At the PET-OMAD-S (machine-learned potential) level, NaAlH4 in I41/a ((001) biaxial strain, ε = -4.5%) shows a volume per atom of 10 Å3/atom. Experiment gives unstrained NaAlH4 (I41/a) a volume of 11.92 Å³/atom (diffraction).